DFT results

PET-OMAD-S (machine-learned potential) run on monoclinic RbKAuSb [P21/m] finished: volume = 34.4 Å³/atom
DFT-HSE06 run on rhombohedral CsNa2P [R-3m], at the lattice parameters of CsNa2As finished: computed Eg (direct) = 0.787 eV
PET-OMat-S+D3(BJ) (machine-learned potential) run on monoclinic Co2SbAsS2 [P21] finished: G_VRH = 95.35 GPa, Young's modulus (Voigt–Reuss–Hill average) = 232.8 GPa, Γ-point frequency of the computational cell's topmost phonon branch = 389.0 cm-1, energy relative to the composition-weighted average of CoAsS and CoSbS in their Pca21 forms = 20.29 meV/atom, Voigt-Reuss-Hill Poisson ratio ν_VRH = 0.221, speed of sound (longitudinal, polycrystalline) = 6.181 km/s
DFT-PBEsol run on tetragonal Nb2Rh2BiSb [P-4m2] finished: volume = 19.9 Å³/atom
rev-vdW-DF2 run on tetragonal ordered Sr0.5Ca0.5IrSi [P4mm] finished: volume = 21.0 Å³/atom
r²SCAN+D3(BJ)-ATM run on tetragonal Nb2Ru3 [I4/mmm] finished: electronic DOS in a window of about ±0.4 eV centered on the Fermi energy = 0.652 states/eV per atom
RPA@r²SCAN run on rhombohedral Na2TaBiO6 [R3] finished: formation energy per atom = -2.03 eV/atom
DFT-HSE06 run on orthorhombic Ag3InCu2Sn2 [Amm2] (remark: doubtful: it relaxed to a cell whose proportions differ from the given one's by over 8%) finished: electronic DOS in a window of about ±0.2 eV centered on the Fermi energy = 0.230 states/eV per atom
PET-OMat-S (machine-learned potential) run on L10 AuCu, ε = -2.4% along [001], all other strain components zero (remark: without LO-TO splitting) finished: highest phonon wavenumber at q = 0 (without LO–TO splitting) = 200 cm-1
PBEsol+DMFT run on orthorhombic HfWTi2C4 [Pmmm] finished: computed band-gap energy = 0.00 eV
DFT-HSE06 run on tetragonal ZrCo2Al [I4/mmm] finished: computed band-gap energy = 0.00 eV
DFT-PBEsol run on tetragonal molybdenum monoboride [I41/amd], +1.5% [110]/[001] shear strain finished: electronic DOS in a window of about ±0.2 eV centered on the Fermi energy = 0.334 states/eV per atom, E_strained − E_unstrained = 1.624 meV/atom, shear stress = 3.409 GPa
DFT-PBEsol run on monoclinic KSeBiS [Cm] finished: avg. 1NN shell distance (Bi site) = 2.433 Å
DFT-r2SCAN run on tetragonal LaMg2Zn2 [I4/mmm] finished: volume = 23.0 Å³/atom
DFT-r2SCAN run on YScIn2N4 [P4/mmm], +3.6% biaxial strain in the (001) plane finished: volume = 13.5 Å³/atom
GW (G0W0@r²SCAN) run on orthorhombic Cs2SiP2 [Ibam] finished: computed band-gap energy = 2.47 eV
DFT-r2SCAN run on tetragonal Ta2VNi [P4/mmm] finished: ρ_calc = 13.15 g/cm³, average nearest-neighbor distance = 2.684 Å, cell parameter a = 3.146 Å, length of lattice vector c = 6.018 Å, mean bond length between the V site and its 14 nearest neighbours = 2.865 Å
DFT (LDA) run on cubic HfMnAuRh [F-43m] finished: volume = 15.8 Å³/atom
DFT-PBEsol run on ZnGaAl [F-43m] finished: lowest zone-center optical phonon frequency (negative if imaginary) = 161.5 cm-1, e-ph coupling constant = 0.583, electron MFP at 300 K = 10.21 nm
mBEEF run on hexagonal ScAgGa [P-6m2], [1-100] axis strained uniaxially by +1.5% finished: computed band-gap energy = 0.00 eV
DFT-HSE06 run on RuRhPt4Al6 [I4/mmm] finished: electronic DOS in a window of about ±0.4 eV centered on the Fermi energy = 0.206 states/eV per atom
DFT (LDA) run on tetragonal LaAgSi [I41md] (remark: doubtful: it includes the strain energy of another functional's geometry) finished: formation energy per atom = -0.52 eV/atom
DFT-r2SCAN run on wurtzite AlAs [P63mc], at 3 GPa (remark: without LO-TO splitting) finished: highest phonon wavenumber at q = 0 (without LO–TO splitting) = 382 cm-1 [lab value: AlAs (zinc blende, F-43m) at ambient pressure: highest zone-centre phonon 363 cm⁻¹ (Raman)]
DFT (LDA) run on tetragonal BeGeP2 [I-42d] finished: computed band-gap energy = 0.69 eV
DFT-PBEsol run on orthorhombic LaLuCo2Si2 [Imma], [100] axis strained uniaxially by +2.4% finished: lowest zone-center optical phonon frequency (negative if imaginary) = 92.06 cm-1
DFT-r2SCAN run on chalcostibite copper antimony disulfide, ε = +3.6% along [100], all other strain components zero (remark: without LO-TO splitting) finished: highest phonon wavenumber at q = 0 (without LO–TO splitting) = 331 cm-1 [lab value: CuSbS2 (chalcostibite, Pnma): highest zone-centre phonon 335 cm⁻¹ (film, Raman)]
BEEF-vdW run on trigonal SrPtSeO6 [P312] finished: bulk modulus K = 101 GPa
rVV10 run on monoclinic TlGaO2Cl2 [C2/c] finished: volume = 19.2 Å³/atom
HISS run on tetragonal YRh2Sn [I4/mmm], +1.5% [110]/[001] shear strain finished: electronic DOS in a window of about ±0.2 eV centered on the Fermi energy = 0.231 states/eV per atom, average electron speed at the Fermi level = 8.291 10⁵ m/s, E_strained − E_unstrained = 0.893 meV/atom, shear stress = 1.125 GPa
DFT-HSE06 run on hexagonal Ti2AuAgAl2 [P-6m2] (remark: doubtful: it includes the strain energy of another functional's geometry) finished: formation energy per atom = -0.32 eV/atom
SCAN+rVV10 run on NbTaRuC [P-6m2] finished: volume = 13.6 Å³/atom
PET-OMAD-S (machine-learned potential) run on orthorhombic Cs2AgAs [Cmcm], +4.5% equibiaxial strain in (001) finished: E_strained − E_unstrained = 13.61 meV/atom, mean in-plane stress σ∥ (positive = tensile) = 1.229 GPa